First-principles data

Helium at an interstitial site in X2-scandium oxyorthosilicate (space group C2/c) was studied in r2SCAN, where its He–host binding energy for a single guest atom equals -0.74 eV, its ΔV_rel(He_i) equals 1.6 Å³ and its difference in total cell magnetic moment (with minus without one interstitial He atom) equals 0.00 μB.
Cu5PdSe4 (space group P-4) was studied in r2SCAN, where its ΔH_f equals -0.2 eV per atom.
Within HSE06, AlCaGeN3 (space group Cc) is found to have a calculated direct band gap of 4.68 eV.
Within r²SCAN+U, GeMo2O5 (001) (space group C2/c) is found to have a surface energy σ of 1.2 J m-2.
Within r2SCAN, O6TeY2 (30-32) (space group P321) is found to have a surface energy σ of 1.4 J m-2.
Within r²SCAN+rVV10, rock-salt manganese telluride is found to have a maximum local moment m_max of 4.39 μB, a magnetization of 0.00 T and an energy of the lowest non-ferromagnetic order relative to the ferromagnetic state of -84 meV per magnetic atom. Experiment gives MnTe (NiAs type, P63/mmc) an ordered moment of 5 μB (for Mn).
Within the study of a defect (r²SCAN, against HSE06's band edges), gallium replacing germanium in Ag8Be5Ge4Li2S20Si (space group C2) is found to have a defect formation energy for a midgap Fermi level, minimized over the allowed atomic chemical potentials of 0.02 eV.
Within evGW0, N4SiSnSr2 (space group I-4) is found to have a calculated band gap of 4.0 eV.
Within r²SCAN+rVV10, BCu2GaTe4 (space group I-4) is found to have a crystallographic density D_x of 6.18 g cm⁻³, an energy above the convex hull of competing phases of 87 meV atom⁻¹ and an E_coh of 3.52 eV per atom.
Within r²SCAN+rVV10, In22MoS6ScSe30 (space group Cm) is found to have a bulk modulus B_0 of 46 GPa.
ordered Ga0.25Al0.75P (space group P3m1) was studied in r2SCAN, where its crystallographic density D_x equals 2.78 g cm⁻³, its energy above the convex hull of competing phases equals 8 meV atom⁻¹ and its E_coh equals 4.08 eV per atom.
CaGd2O4 (space group Fd-3m) was studied in r2SCAN, where its ΔH_f equals -3.5 eV per atom.
Within r2SCAN, LaLuO3 (lanthanum lutetium oxide) (space group Pnma) is found to have a ΔH_f of -3.8 eV per atom.
The (100) surface of TaS2 (space group Ama2) was studied in r²SCAN+rVV10, where its vacuum work function equals 6.1 eV. Measurements on TaS2 (P63/mmc) find a work function of 5.6 eV.
AlBe2CuS4 (space group Pmn21) was studied in DD-RSH-CAM with spin-orbit coupling, where its calculated smallest vertical gap relative to the band gap E_g, both from DD-RSH-CAM equals 0.25 eV.
Within GW (G₀W₀@HSE06), Al12C12HfZr2 (space group P-31m) (start: HSE06) is found to have a calculated band gap of 0.6 eV.
Mg2O7Zn5 (space group P21) was studied in HSE06, where its calculated direct band gap equals 3.26 eV, its crystallographic density D_x equals 4.86 g cm⁻³ and its energy above the convex hull of competing phases equals 21 meV atom⁻¹.
Within r2SCAN, Ruddlesden–Popper Ir2O7Sr3 (space group C2/c) is found to have a mean atomic volume of 13 Å^3/atom.
S27Ta13 (space group R3) was studied in r²SCAN+rVV10 (remark: the magnetic order is undecided), where its net spin moment equals 0.0 μB/atom.
Within HSE06, monoclinic indium niobate is found to have a calculated direct band gap of 4.96 eV and a calculated fundamental gap including spin–orbit effects of 4.84 eV.
Within HSE06, In2SiO5 (space group Pnnm) is found to have a calculated direct band gap of 4.00 eV and a calculated fundamental gap including spin–orbit effects of 3.87 eV.
Within r²SCAN+rVV10, In4IrRh3 (space group Im-3m) is found to have a mean atomic volume of 16 Å^3/atom.
The (102) surface of Cs2PdTl2 (space group I4/mmm) was studied in r²SCAN+rVV10, where its vacuum work function equals 2.1 eV.
BeCd2O3 (space group Cmc21) was studied in G₀W₀@r²SCAN (with r²SCAN's spin-orbit coupling added), where its calculated smallest direct gap from G0W0 with spin-orbit coupling equals 2.67 eV and its calculated offset of the smallest direct gap above the band gap in G0W0 with SOC equals 0.28 eV.